Simulation summary

Within SevenNet-0 (machine-learned potential), Pd2NiSn in Pmmn is found to have a V/N of 15.5 Å3/atom. Within PBE, VWO5 in I4mm is found to have a V/N of 16.7 Å3/atom. Cu4In3AlO8 in P2/m (at 2 GPa) was studied in PBEsol, where its V/N equals 12.5 Å3/atom. In the lab, Ni (Fm-3m) shows a volume of 10.94 Å³/atom (293 K, diffraction). Ni was studied in PBEsol, where its V/N equals 10.4 Å3/atom.